DFT results

| Compound | Space group | System | Theory | Remark | Result | experiment |
|---|---|---|---|---|---|---|
| W3Mo5N8 | P-6m2 | at 5 GPa | r²SCAN | - | volume 10.0 Å³ per atom | - |
| Al₄Te₂SeS | P3m1 | - | PET-OMat-S+D3(BJ) (machine-learned potential) | - | shear modulus (Hill average) 17.15 GPa; Young's modulus (Hill average) 42.84 GPa; elastic constant C11 81.94 GPa; elastic constant C12 19.85 GPa; elastic constant C13 9.05 GPa; elastic constant C33 37.65 GPa | - |
| Cu₄AlGa₃O₈ | P3̄m1 | +1.2% biaxial strain parallel to (0001) | PET-OMAD-S (machine-learned potential) | - | volume 10.9 Å³ per atom | - |
| GePbCSn | P3m1 | - | rev-vdW-DF2 | - | formation energy 0.74 eV per atom | - |
| MnTiO3 | R3c | +3% biaxial strain in the (0001) plane | MACE-MPA-0 (machine-learned potential) | - | volume 11.8 Å³ per atom | unstrained MnTiO3 (R-3): volume = 10.89 Å³/atom (diffraction) |
| BaSrTi₂O₆ | P4/mmm | +3.6% biaxial strain parallel to (110) | PET-OMat-S (machine-learned potential) | - | volume 13.3 Å³ per atom | - |
| BaHfS₃ | P4mm | in the SrHfS₃ lattice | GGA-PBEsol | - | hole mass (harmonic mean over directions) 0.570 m_e | - |
| L12 Ni₃Fe | - | - | r²SCAN | - | volume 10.8 Å³ per atom | volume = 11.14 Å³/atom (diffraction) |
| HfNb₂Mo₃N₆ | P3m1 | - | WC | - | theoretical band gap 0.00 eV | - |
| Li₂NbBiO₆ | R3̄ | -3% biaxial strain parallel to (112̄0) | GGA-PBEsol | without LO-TO splitting | highest zone-center phonon frequency 784 cm⁻¹ | - |
| Hf₄ZrTa₅Si₆ | P3 | - | PET-OMat-S (machine-learned potential) | - | elastic constant C44 59.45 GPa | - |
| AgGaSeTe | Cc | +2.4% biaxial strain parallel to (001) | GGA-PBEsol | - | volume 27.3 Å³ per atom | - |
| GaAl₂NP₂ | I4̄m2 | - | HSE06 | - | theoretical band gap 1.14 eV | - |
| L10 FeNi | - | - | GGA-PBE | - | density of states within about 0.2 eV of the Fermi level 0.612 states/eV per atom; mean Fermi velocity 4.598 10⁵ m/s; spin polarisation near the Fermi level -33.38 %; largest spin moment on one atom 2.601 μB | Fe0.5Ni0.5 (alloy, Fm-3m): ordered moment = 2.54 μB (single crystal, for Fe, 300 K, disordered, neutron scattering) |
| Mn₃Rh₂Al₃ | P6̄m2 | - | GGA-PBE | - | density of states within about 0.2 eV of the Fermi level 0.714 states/eV per atom; spin polarisation near the Fermi level -19.77 %; largest spin moment on one atom 3.484 μB | - |
| phosgenite-type Pb₂CO₃Br₂ | - | P = 7.5 GPa | r²SCAN | - | mean electron effective mass 0.52 electron masses | - |
| Sr₂RuNbO₆ | I4/m | -3% biaxial strain parallel to (001) | GGA-PBE | - | net magnetic moment 0.10 μB per atom | - |
| ScGaSi2O7 | C2 | - | GGA-PBE | - | theoretical band gap 4.03 eV | - |
| CoIr₂NiSi₄ | Pm | P = 4 GPa | GGA-PBE | - | density of states within about 0.2 eV of the Fermi level 0.306 states/eV per atom | - |
| Ga₅P₂As₂Sb | R3m | - | GFN1-xTB (tight binding) | - | elastic Debye temperature 266.4 K | - |
| ordered CdS₀.₅Se₀.₅ | R3̄m | -1.6% biaxial strain parallel to (0001) | PBE+D3 | - | volume 21.3 Å³ per atom | - |
| wurtzite MgTe | - | - | HSE06@PBE | - | theoretical smallest direct gap 3.280 eV | band gap = 3.49 eV (β, wurtzite, direct) |
| SnZrGe₂Si₂N₈ | Pm | +3% biaxial strain parallel to (010) | GGA-PBE | - | lattice constant a 8.516 Å; lattice constant b 3.109 Å; lattice constant c 8.555 Å; density 4.416 g/cm³; mean distance to the nearest neighbour 1.856 Å; shortest distance from Sn to its first shell of neighbours 2.013 Å | - |
| PbPSe3 | - | sheet | GGA-PBEsol | - | ionization potential 5.58 eV | - |
| SrCaAl₂O₆ | P4/mmm | - | GGA-PBE | - | density of states within about 0.2 eV of the Fermi level 0.641 states/eV per atom | - |
| VNbCP | P6̄m2 | -1.6% biaxial strain parallel to (101̄0) | MS2 | doubtful: the k-mesh, or the interpolation on it, may be too coarse | density of states within about 0.2 eV of the Fermi level 0.354 states/eV per atom | - |
| Pd₃NiGe₄ | Pm | P = 2.5 GPa | GGA-PBE | - | volume 15.8 Å³ per atom | - |
| ordered Sn₀.₅Ge₀.₅O₂ | Immm | - | r²SCAN | - | energy relative to the Cmmm order -0.133 meV/atom | - |
| HfNb₃O₈ | Immm | -1.6% biaxial strain parallel to (001) | r²SCAN | - | volume 11.7 Å³ per atom | - |
| Pb₂SnTi₃O₉ | P4/mmm | - | LAK | - | hole mass (harmonic mean over directions) 0.526 m_e | - |
| Ba₃Sc₂O₅F₂ | I4/mmm | - | GGA-PBEsol | - | mean electron effective mass 0.73 electron masses | - |
| MgZrO₃ | I4/mcm | - | HSE06@PBE | - | theoretical smallest direct gap 3.552 eV | - |